| Compound | Symmetry | System | Method | Remark | Result | measured |
|---|---|---|---|---|---|---|
| FeNi2Co2Pt4 | Cm, No. 8 | - | PET-OMat-S (machine-learned potential) | - | V/N 13.2 Å^3/atom | - |
| NaLi2AcP2 | P-3m1, No. 164 | - | HSE06+BSE | - | median optical transition energy E_med 4.000 eV | - |
| In4BiAs2Sb | C222, No. 21 | C222 order | MACE-MPA-0 (machine-learned potential) | - | bulk modulus B 43 GPa | - |
| Ta2WGe2 | P4/mbm | +3% biaxial strain in the (001) plane | DFT-HSE06 | - | theoretical bandgap 0.00 eV | - |
| Sr9Te2SeC9 | P-62m, No. 189 | on the lattice of Ca9Te2SeC9 | rSCAN | - | direction-averaged hole mass mh (harmonic mean) 0.468 m_0 | - |
| Ba2SrFeS6 | I4/m, No. 87 | - | DFT-r2SCAN | - | V/N 25.6 Å^3/atom | - |
| NaMnBi | P4/nmm, No. 129 | - | DFT-HSE06 | - | direction-averaged hole mass mh (harmonic mean) 0.245 m_0; maximum local spin moment 4.528 μ_B | ordered moment = 4.5 μB (for Mn, give or take 0.1, at 16 K, by neutron diffraction) |
| gamma-TiAl | P4/mmm | +0.75% uniaxial strain along [110] | DFT-r2SCAN | - | theoretical bandgap 0.00 eV | unstrained TiAl (phase not stated): band gap = 0 eV (metallic, no gap) |
| MoMn3B4 | Pm, No. 6 | - | MGGAC | - | net magnetization 0.91 μB per atom | - |
| SrLa2Pd9 | R-3m | at 8 GPa | DFT-r2SCAN | - | lattice parameter along the a axis 5.344 Å; length of lattice vector c 26.53 Å; mass density 10.05 g/cm3; avg. NN distance rNN 2.761 Å; shortest bond length from Sr to its first coordination sphere 3.086 Å; longest Sr–X distance (X = first-shell neighbor) 3.657 Å | - |
| Pb3Hg5S8 | P3m1, No. 156 | - | DFT-PBEsol | - | V/N 28.5 Å^3/atom | - |
| C2N2 | Pbca, No. 61 | - | rev-vdW-DF2 | - | V/N 16.3 Å^3/atom | - |
| TiIrRhIn | I-4m2 | - | PET-MAD-S 1.6 (machine-learned potential) | - | lowest optical-branch frequency at the BZ center (negative for an imaginary mode) 124.6 cm⁻¹ | - |
| Re3S3SeTe2 | Cm, No. 8 | - | TM | - | maximum local spin moment 0.498 μ_B | - |
| In2Al5As4P3 | R3m, No. 160 | - | PET-OMat-S (machine-learned potential) | - | bulk modulus B 66 GPa | - |
| AgSnTlS3 | Cmcm, No. 63 | +1.6% biaxial strain in the (001) plane | DFT (LDA) | - | theoretical bandgap 0.33 eV | - |
| CaPt2AlSn | P4/nmm | +2% uniaxial strain along [110] | DFT-PBEsol | - | V/N 20.0 Å^3/atom | - |
| SnPbGe2 | Pmc21, No. 26 | - | PBEsol+D3(BJ) | - | V/N 29.3 Å^3/atom | - |
| Sr2In2Se5 | Ima2, No. 46 | - | DFT-r2SCAN | - | V/N 29.9 Å^3/atom | - |
| La2YCu3O6 | C2/m, No. 12 | +3% biaxial strain in the (001) plane, other dimensions held | DFT (LDA) | - | theoretical minimum direct band gap 2.584 eV | - |
| Pt5Ni3 | I-4m2, No. 119 | - | DFT-r2SCAN | - | mean density of states in a window of roughly ±0.2 eV centred on EF 1.178 states/eV per atom; spin polarisation in the vicinity of the Fermi level -52.54 %; maximum local spin moment 1.036 μ_B | - |
| RhAl5Ir3 | Imm2, No. 44 | - | DFT-r2SCAN | - | mean density of states in a window of roughly ±0.2 eV centred on EF 0.389 states/eV per atom | - |
| YLu2Ag3 | P4/mmm, No. 123 | - | mBEEF | doubtful: it includes the strain energy of another functional's geometry | formation energy per atom -0.42 eV per atom | - |
| Zr4NiPtGe2Si2 | Cm, No. 8 | - | DFT-PBEsol | - | mean density of states in a window of roughly ±0.2 eV centred on EF 0.503 states/eV per atom | - |
| NaScS2 | R-3m | +3% uniaxial strain along [11-20] | DD-r²SCANH | - | theoretical minimum direct band gap 3.841 eV | - |
| MgCu2SiS4 | Pmn21 | -0.75% biaxial strain in the (100) plane | DFT-r2SCAN | - | theoretical bandgap 2.27 eV | unstrained MgCu2SiS4 (orthorhombic, Pmn21): band gap = 3.2 eV |
| RbCdCl3 | Pm-3m | on the lattice of RbMnCl3 | DFT-r2SCAN | - | bulk modulus B 60 GPa | - |
| Cu2RhCo4Ni | P4/mmm, No. 123 | - | DFT-r2SCAN | - | formation energy per atom 0.09 eV per atom | - |
| Al4B3P7 | Imm2, No. 44 | - | DFT-HSE06 | - | theoretical minimum direct band gap 1.660 eV | - |
| AuCu5Sn2 | Pmm2, No. 25 | - | DFT-PBEsol | - | V/N 14.7 Å^3/atom | - |
| Co4NiCu | P-6, No. 174 | - | vdW-DF2 | - | net magnetization 1.13 μB per atom | - |
| Na2O | R-3m, No. 166 | - | SevenNet-0 (machine-learned potential) | - | formation energy per atom -1.16 eV per atom | Na2O (Fm-3m): formation enthalpy = -414.22 kJ/mol (298.15 K) |